DFT results

Hf2O3(OH)2 (P21/c), (100) surface | r2SCAN | VBM depth below vacuum: 7.18 eV
lambda-Ta₂O₅ (Pbam), point defect Zr_{Ta} | r2SCAN, against HSE06's band edges | acceptor level position above Ev: 0.30 eV | min(ET − EV, EC − ET) for the deepest defect level: 0.30 eV
stishovite (SiO₂) | HSE06 | theoretical lowest direct bandgap: 7.77 eV | ρ: 4.29 g/cm^3 [observed: optical gap = 8.75 eV (single crystal, 290 K, optical absorption threshold), density = 4.3 g/cm³ (stishovite)]
CaNi(CO₃)₂ (R3̄) | r2SCAN+U+rVV10 | theoretical band gap Eg: 3.94 eV
Li6O(AsO4)Cl (F-43m) | HSE06 | theoretical lowest direct bandgap: 5.87 eV
Sc₃Zr₂B₈Bi₂ (P6̄m2) | r2SCAN | theoretical band gap Eg: 0.00 eV
T-YTaO₄ (I4₁/a) | GW (G0W0 from r2SCAN) | theoretical band gap Eg: 6.73 eV [observed: YTaO4 (phase not stated): optical gap = 5.0 eV (luminescence excitation spectrum)]
N₂S₃O₂ (C2/c) | r2SCAN+rVV10 | cell volume per atom: 16.6 Å³ per atom
Hf₂NiPt₅ (Amm2) | r2SCAN | total magnetic moment per atom: 0.00 μB per atom
BaLa₂O₄ (Cmc2₁) | r2SCAN+rVV10 | total magnetic moment per atom: 0.00 μB per atom
GaGe₂As (Pmn2₁) | r2SCAN | modulus of rigidity (G): 50 GPa | Young's modulus: 122 GPa
SrZn₂As₂ (P3̄m1) | r2SCAN | ρ: 5.47 g/cm^3 | decomposition energy (negative if stable): -91 meV/atom